Simulation summary

When OsPdAl2 (space group P4/mmm) is calculated with r2SCAN, the volume is 13.8 Å³ per atom. We ran r2SCAN on Sc3Hf3N5 (space group Cm) and found that its volume is 12.6 Å³ per atom. When Ba24OsV7O40 (space group I-4m2) is calculated with r2SCAN+U, the volume is 17.6 Å³ per atom. We ran r2SCAN on Co15Ga16 (space group Fm-3m) and found that its volume is 11.9 Å³ per atom. When trifluoromethyl iodide (CIF3) (space group Cmce) is calculated with r2SCAN+rVV10, the volume is 19.6 Å³ per atom. When orthorhombic potassium magnesium trichloride is calculated with r2SCAN, the volume is 24.1 Å³ per atom. When AlEr4S2 (space group Cmcm) is calculated with r2SCAN, the volume is 23.4 Å³ per atom. When Hf3N4Y (space group P63/mmc) is calculated with r2SCAN, the volume is 12.2 Å³ per atom. We ran vdW-DF3-opt2 on CaSb4Te7 (space group P-3m1) and found that its volume is 32.6 Å³ per atom. We ran r2SCAN on Fe7Ge3 (space group C2/m) and found that its volume is 12.6 Å³ per atom. When Ni3Te4 (space group C2/m) is calculated with r2SCAN+rVV10, the volume is 20.1 Å³ per atom. We ran r2SCAN on CHf3P (space group Cmcm) and found that its volume is 15.9 Å³ per atom. We ran r2SCAN+rVV10 on yttrium sesquitelluride (Y2Te3) (space group Fddd) (non-spin-polarized) and found that its volume is 34.6 Å³ per atom. We ran r2SCAN on AlGaO4Zn (space group Imma) and found that its volume is 9.9 Å³ per atom. When barium metavanadate (BaV2O6) (space group C222) is calculated with r2SCAN, the volume is 15.8 Å³ per atom. When CaB2C4 (space group Amm2) is calculated with r2SCAN+rVV10, the volume is 11.3 Å³ per atom. When Sr15Cu8Ir8SbO48 (space group P1) is calculated with r2SCAN+U, the volume is 12.4 Å³ per atom. When CoTe2Y6 (space group Amm2) is calculated with r2SCAN, the volume is 26.9 Å³ per atom. We ran r2SCAN on As16Be7BiSn8 (space group I-4) and found that its volume is 23.5 Å³ per atom. When 2H-NbSe2 (space group P63/mmc) (no spin) is calculated with r2SCAN+rVV10, the volume is 21.9 Å³ per atom. Measurements on NbSe2 (P63/mmc) find a volume of 21.44 Å³/atom (diffraction). We ran r2SCAN on Eu3SnO (space group Pm-3m) and found that its volume is 25.1 Å³ per atom. We ran r2SCAN on L12 GeMn3 (space group Pm-3m) and found that its volume is 13.9 Å³ per atom. We ran r2SCAN+rVV10 on SnGe3 (space group P-4m2) and found that its volume is 25.5 Å³ per atom. When Ca4Cl3N3Sr2 (space group P-3m1) is calculated with r2SCAN, the volume is 20.2 Å³ per atom.